According to PET-OMAD-S (machine-learned potential), WHf₃Ge₃Si₅ (space group P2, monoclinic) (remark: without LO-TO splitting) has a highest zone-center phonon frequency of 369 cm⁻¹. According to DFT-PBEsol, MgHgZn2 (space group Fm-3m) has a density of states within about 0.2 eV of the Fermi level of 0.322 states/eV per atom and a mean Fermi velocity of 13.30 10⁵ m/s. According to DFT-PBEsol, IrRuO₄ (space group Cmmm, orthorhombic) has a density of states within about 0.2 eV of the Fermi level of 0.464 states/eV per atom. At the DFT-r2SCAN level, VZrNbN₃ (space group Fmm2, orthorhombic) shows a net magnetic moment of 0.0 μB per atom. According to DFT-PBEsol, thortveitite-type calcium pyroarsenate has a calculated band gap of 3.5 eV. At the DFT-r2SCAN level, Ni₃PtGe₂Si₂ (space group P4mm, tetragonal) shows a calculated band gap of 0.0 eV. At the DFT-r2SCAN level, SnSi2Ge3 (space group Imm2) shows a lattice constant a of 4.046 Å, a lattice constant b of 12.14 Å, a lattice constant c of 5.736 Å, a density of 4.631 g/cm³, a mean distance to the nearest neighbour of 2.432 Å and a shortest distance from Sn to its first shell of neighbours of 2.597 Å. At the PBEsol0 level, Sc₂Ge₂Te₅ (space group P3̄m1, trigonal) (at 4 GPa) shows a calculated band gap of 1.3 eV. According to rev-vdW-DF2, Al₃B₅N₈ (space group Pmm2, orthorhombic) has a longest distance from Al to its first shell of neighbours of 1.882 Å. According to DFT-r2SCAN, Ta₃Ge₅ (space group P4/mmm, tetragonal) has a density of states within about 0.2 eV of the Fermi level of 0.714 states/eV per atom. At the Tersoff (force field) level, GeSi₂ (space group P3̄m1, trigonal) (biaxially strained by +2.4% in the (0001) plane) shows a lowest optical phonon at the zone centre (negative if imaginary) of 107.6 cm⁻¹. According to DFT-PBEsol, a two-dimensional structure of Mo₂SSe₃ (under an in-plane biaxial strain of +1.5%) (remark: doubtful) has a hole mass (harmonic mean over directions) of 0.605 m_e. According to SevenNet-0 (machine-learned potential), TiHfSi₄ (space group Amm2, orthorhombic) has a volume of 16 Å³ per atom. According to AM05, VMnP₂ (space group P3̄m1, trigonal) (in the MnVAs₂ lattice) has a density of states within about 0.2 eV of the Fermi level of 0.816 states/eV per atom, a mean Fermi velocity of 2.711 10⁵ m/s, a spin polarisation near the Fermi level of -14.27 % and a largest spin moment on one atom of 2.643 μB. According to DFT-PBEsol, Na₆CS (space group Pmmm, orthorhombic) has a lattice constant a of 4.839 Å, a lattice constant b of 5.204 Å, a lattice constant c of 8.347 Å, a density of 1.438 g/cm³, a mean distance to the nearest neighbour of 2.580 Å and a shortest distance from Na to its first shell of neighbours of 2.526 Å. According to MACE-MPA-0 (machine-learned potential), B1 neodymium monosulfide has a bulk modulus of 83 GPa. According to PET-OMAD-S (machine-learned potential), Nb₂Ta₂Si₃Ge (space group Pm, monoclinic) has a shear modulus (Hill average) of 62.20 GPa, a Young's modulus (Hill average) of 166.5 GPa, a Poisson's ratio (Hill average) of 0.339, a longitudinal speed of sound in a polycrystal of 5.266 km/s, a transverse speed of sound in a polycrystal of 2.602 km/s and an elastic Debye temperature of 345.7 K. At the MACE-MPA-0 (machine-learned potential) level, Ti2PbCN2 (space group P3m1) shows a lowest optical phonon at the zone centre (negative if imaginary) of 49.60 cm⁻¹. At the GW (G0W0@PBE) level, TiSiC₂ (space group P3m1, trigonal) (in the ZrSiC₂ lattice) shows a calculated smallest direct gap of 1.484 eV. According to DFT-PBE, ZnMgGe₂O₆ (space group C2/c, monoclinic) (in the MgZnSi₂O₆ lattice) has a calculated smallest direct gap of 3.030 eV. According to AM05, HfMoWTiO8 (space group Pm) has a density of states within about 0.4 eV of the Fermi level of 0.500 states/eV per atom, a spin polarisation near the Fermi level of 13.56 % and a largest spin moment on one atom of 0.900 μB. According to DFT (LDA), Ge₄S₂SeTe (space group Pm, monoclinic) (under biaxial strain of +3% in the (001) plane, other dimensions fixed) has an energy relative to the unstrained cell of 11.55 meV/atom, a mean in-plane stress, positive in tension of 2.834 GPa and a hole mass (harmonic mean over directions) of 0.760 m_e. At the DFT-HSE06 level, VTaK₂O₆ (space group Amm2, orthorhombic) shows a calculated smallest direct gap of 3.746 eV. At the r2SCAN+rVV10 level, Ru₃Mo (space group Pm3̄m, cubic) shows a volume of 14 Å³ per atom. According to optB88-vdW, SnRuSr₂O₆ (space group I4/m, tetragonal) (at 10 GPa) has a net magnetic moment of 0.2 μB per atom. According to optB88-vdW, SnCdSSe (space group Pm) has a density of states within about 0.2 eV of the Fermi level of 0.077 states/eV per atom. At the PET-OMAD-S (machine-learned potential) level, cadmium pyroborate (space group P1̄, triclinic) (biaxially strained by +0.5% in the (010) plane) shows a volume of 12 Å³ per atom. When unstrained Cd2B2O5 (P-1) is measured, the volume is 11.68 Å³/atom (293 K, diffraction). At the PET-OMat-S (machine-learned potential) level, Au4InSn (space group R3) shows a volume of 21 Å³ per atom. At the revPBE level, SnFeF₄ (space group Cmmm, orthorhombic) (in the FeCoF₄ lattice) shows a net magnetic moment of 0.7 μB per atom. At the PET-MAD-S 1.6 (machine-learned potential) level, LiYS2 (space group R-3m) shows a bulk modulus of 50 GPa. At the SevenNet-0 (machine-learned potential) level, Al₂CuCo (space group P4/mmm, tetragonal) shows a bulk modulus of 127 GPa. At the DFT (LDA) level, Al₂BP₃ (space group P3m1, trigonal) shows a hole mass (harmonic mean over directions) of 0.399 m_e.